First-principles data

| Formula | Symmetry | Theory | Result | observed |
|---|---|---|---|---|
| GeMoO4 | I41md | r²SCAN+U | largest atomic moment 1.13 μB; magnetisation 0.37 T; lead of parallel spins over the best other order 11 meV per magnetic atom | - |
| AlScNiS4 | Imma | r²SCAN+rVV10 | largest atomic moment 1.44 μB; magnetisation 0.00 T; lead of parallel spins over the best other order -33 meV per magnetic atom | - |
| Sr2FeWO6 | P21/c | r²SCAN | largest atomic moment 3.65 μB; magnetisation 0.38 T; size of the spin polarisation at Fermi level 100 %; lead of parallel spins over the best other order 42 meV per magnetic atom | ordered moment 3.86 μB (for Fe, 10 K, neutron powder diffraction) |
| WCrMg2O6 | P1 | r²SCAN+U | largest atomic moment 2.45 μB; magnetisation 0.00 T; lead of parallel spins over the best other order -17 meV per magnetic atom | - |